* cubic PdTlF3 (space group Pm-3m): PBEsol Hill-averaged Poisson ratio 0.396, polycrystalline P-wave velocity 3.711 km s⁻¹, polycrystalline shear wave velocity 1.542 km s⁻¹, Debye temperature from elastic constants 208.8 K
* orthorhombic ScHTeSe (space group Cmc2_1): r2SCAN+rVV10 (remark: doubtful) directional harmonic mean hole mass ⟨1/mh*⟩⁻¹ 0.329 m0
* CHI3 (space group P63), at 3 GPa: LDA electron effective mass 0.68 m0
* monoclinic BiAl2Rb2AsH2 (space group Pm), -0.8% uniaxial strain parallel to [010]: N12-SX theoretical bandgap 2.02 eV
* trigonal RuSrTeO6 (space group P312), -2.25% (0001) biaxial strain: r2SCAN+SOC largest local spin magnetic moment μ_spin 1.510 μ_B, largest single-atom μ_orb (magnitude) 0.025 μ_B
* rhombohedral YAgS2 (space group R3m): SCAN electron effective mass 0.60 m0
* tetragonal GaInCo2Ir2Hf2 (space group P-4m2), -2% (001) biaxial strain: PBEsol+DMFT theoretical bandgap 0.00 eV
* anti-La2O3-type magnesium nitride: PBEsol onset of the high-absorption region (α ≥ 10/μm) 3.124 eV, reflectance at 589 nm 20.56 %, n(589 nm) 2.647, extinction coefficient at 589 nm 0.169, n(193 nm) 2.247, extinction coefficient at 193 nm 1.766; vs expt.: Mg3N2 (Ia-3): refractive index = 2.3 (film, at 886 nm, spectroscopic ellipsometry)
* orthorhombic CFN (space group Imm2), at 2 GPa: HSE06+D3 electron effective mass 0.78 m0
* rhombohedral SnCr2FeO6 (space group R3): r²SCAN density of states N(E) averaged over approximately EF ± 0.2 eV 0.497 states/eV per atom, spin polarization around the Fermi energy 100 %, largest local spin magnetic moment μ_spin 3.696 μ_B
* monoclinic C12H12S4 (space group P2_1/c), at 6 GPa: optB88-vdW directional harmonic mean hole mass ⟨1/mh*⟩⁻¹ 0.606 m0
* Rb2ZnH4 (space group I4/mmm): HSE06 theoretical bandgap 2.55 eV
* cubic InWCa2O6 (space group Fm-3m), at 4 GPa: TM (remark: doubtful: the average over energy may be far from the value at the Fermi level itself, and can even change the other way) density of states N(E) averaged over approximately EF ± 0.2 eV 0.709 states/eV per atom
* CsK2Cu3C6 (space group C2/m): PBEsol cell volume per atom 24.1 A^3/atom
* monoclinic Ni3Pt2Co2 (space group C2/m), +0.8% uniaxial strain parallel to [010]: PBEsol net magnetization 0.90 μB/atom
* MnFe3PtNi3 (space group Imm2), -0.5% biaxial strain in the (001) plane: r²SCAN lattice parameter a 3.691 Å, lattice parameter b 3.707 Å, lattice parameter c 14.21 Å, ρ 10.14 g/cm3, mean nearest-neighbour distance 2.528 Å, minimum first-shell distance around Fe 2.500 Å
* triclinic Ag2MgGeSe4 (space group P1): r²SCAN electron effective mass 0.11 m0
* rhombohedral Zn2GeO4 (zinc germanate) (space group R-3), uniaxial strain ∥ [0001]: -3%, transverse dimensions constant: r²SCAN (remark: without LO-TO splitting) highest Γ-point phonon frequency 822 cm-1; vs expt.: unstrained Zn2GeO4 (R-3): highest zone-centre phonon = 802 cm⁻¹ (micro-Raman)
* CaH2 (space group Fm-3m), started as Pa-3: r²SCAN cell volume per atom 13.3 A^3/atom; vs expt.: CaH2 (Pnma): volume = 12.25 Å³/atom (150 K, diffraction)
* Li2GeSe3 (space group Cc): r²SCAN ρ 3.776 g/cm3, mean nearest-neighbour distance 2.395 Å, lattice parameter a 6.919 Å, lattice parameter b 12.55 Å, lattice parameter c 6.774 Å, ∠(a, c) of the conventional cell 104.7 deg
* SnHg3Se2Te2 (space group Cmm2): PBEsol E_f -0.14 eV atom⁻¹
* monoclinic WMg3N4 (space group C2/m), +0.5% (001) biaxial strain: HSE06 cell volume per atom 12.1 A^3/atom
* orthorhombic CoPt4Mo3 (space group Cmm2): vdW-DF E_f -0.14 eV atom⁻¹
* monoclinic ordered Sn1.5Ge2.5Pb3 (space group Cm): PET-MAD-S 1.6 (machine-learned potential) cell volume per atom 33.3 A^3/atom
* triclinic C12H7NO3 (space group P-1), at 2 GPa: HISS theoretical bandgap 3.01 eV
* Ir4As4TeS3 (space group R3): MACE-MPA-0+D3(BJ) (machine-learned potential) (remark: without LO-TO splitting) highest Γ-point phonon frequency 350 cm-1
* cubic CuAu (space group Pm-3m): LDA density of states N(E) averaged over approximately EF ± 0.2 eV 0.306 states/eV per atom, average Fermi velocity 10.79 10⁵ m/s
* TiCoNi2 (space group P4/mmm), +1% biaxial strain in the (001) plane: PBEsol relative change in the (001) interplanar spacing -1.013 %
* CuInC4N4 (space group P-43m): LAK cell volume per atom 22.7 A^3/atom
* LaY4 (space group Cmmm): r²SCAN theoretical bandgap 0.00 eV
* monoclinic ordered PbSe0.6Te0.4 (space group C2/m), at 1.5 GPa: PBEsol (remark: doubtful: the gap is so narrow that the bands may be inverted) electron effective mass 0.11 m0
* Sr3WS6 (space group C2/m): SevenNet-0 (machine-learned potential) E_f -1.33 eV atom⁻¹